Calculated properties

LiIrZn2 (Fm-3m) by MACE-MPA-0 (machine-learned potential) (remark: without LO-TO splitting) → highest optical phonon frequency at Γ 343 cm⁻¹
tetragonal NbTiBa₂O₆ (P4/mmm) by PBEsol (remark: without LO-TO splitting) → highest optical phonon frequency at Γ 595 cm⁻¹
BiVO4 (Cmmm) by SevenNet-l3i5 (machine-learned potential) (remark: without LO-TO splitting) → highest optical phonon frequency at Γ 541 cm⁻¹; vs experimental value: BiVO4 (C2/c): highest zone-centre phonon 831 cm⁻¹ (295 K, Raman scattering)
trigonal SiGe (P3m1) by GFN1-xTB (tight binding) (remark: without LO-TO splitting) → highest optical phonon frequency at Γ 433 cm⁻¹; vs experimental value: Si0.5Ge0.5 (diamond-type random alloy, Fd-3m): highest zone-centre phonon 490 cm⁻¹ (film, 300 K, Raman scattering)
trigonal Mg₂GeO₄ (P3̄m1), +0.5% (0001) biaxial strain by PBE (remark: without LO-TO splitting) → highest optical phonon frequency at Γ 747 cm⁻¹; vs experimental value: unstrained Mg2GeO4 (Fd-3m): highest zone-centre phonon 777 cm⁻¹ (powder, Raman)
YTaO4 (P-4m2) by PBE (remark: without LO-TO splitting) → highest optical phonon frequency at Γ 641 cm⁻¹; vs experimental value: YTaO4 (M fergusonite (monoclinic)): highest zone-centre phonon 825 cm⁻¹ (Raman-active modes only, Raman spectroscopy)
monoclinic GeCSi₁₀ (Cm), [010]–[001] shear strain: +1.12% by PET-MAD-S 1.6 (machine-learned potential) (remark: without LO-TO splitting) → highest optical phonon frequency at Γ 670 cm⁻¹
B2 ZnAu by r²SCAN (remark: without LO-TO splitting) → highest optical phonon frequency at Γ 137 cm⁻¹
hexagonal diamond Si (P6₃/mmc), -0.5% (101̄0) biaxial strain by LAK (remark: without LO-TO splitting) → highest optical phonon frequency at Γ 525 cm⁻¹; vs experimental value: unstrained Si (4-layer polytype, P63/mmc): highest zone-centre phonon 516 cm⁻¹ (powder, Raman at room temperature)
wurtzite GaSb (P63mc), +3.38% shear strain between [1-100] and [11-20] by PET-MAD-S 1.6 (machine-learned potential) (remark: without LO-TO splitting) → highest optical phonon frequency at Γ 222 cm⁻¹; vs experimental value: GaSb (F-43m): highest zone-centre phonon 226 cm⁻¹ (by Raman scattering, on a bulk sample)
Ga2CO (P-6m2) by SevenNet-l3i5 (machine-learned potential) (remark: without LO-TO splitting) → highest optical phonon frequency at Γ 512 cm⁻¹
PtCu3 (Pm-3m) by optB88-vdW (remark: without LO-TO splitting) → highest optical phonon frequency at Γ 221 cm⁻¹